Simulation summary

Compound  Space group  System  experimental value  Method  Computed bandgap energy [eV]
aluminum silicide Al5Si  P-62m, hexagonal  -  -  MS0  0.0
GdFClI  R3m, rhombohedral  -  -  HISS  4.0
silver lithium telluride AgLiTe  Pnma, orthorhombic  at the lattice parameters of NaLiTe  -  DFT (LDA)  0.7
RbTlIn2Se2  P-1  -  -  SOGGA  0.0
YSc2InN4  R3m  -  -  DFT-HSE06  1.8
gallium aluminum nitride Ga2AlN3  P63mc, hexagonal  -  Ga2AlN3 (alloy, P63mc): band gap 4.09 eV (film, photoluminescence peak)  B3PW91  4.2
CdZn5STe4Se  Cm, monoclinic  -  -  DSH  2.1
GaAl3As3Sb  Cm, monoclinic  -  -  TPSSh  1.5
calcium bismuth selenide CaBiSe3  C2/m, monoclinic  -  -  DD-PBE0+SOC  1.1
Sn6SiO8  F-43m, cubic  -  -  DD-r2SCANH  2.7
hafnium zirconium titanium oxide HfZr2TiO8  P-42m, tetragonal  -0.5% (100) biaxial strain  -  RS-DDH  5.4
Li6SbO5I  F-43m, cubic  at the lattice parameters of Li6PO5I  -  DFT-PBEsol  2.5